SrZrSi2O7 (P21/c): theory against experiment

Volume. Experiment gives 13.28 Å³/atom (295 K, diffraction). Calculations give 13.39 Å³/atom with r2SCAN, 13.25 Å³/atom with r²SCAN+rVV10 and 13.4 Å³/atom with PBE0.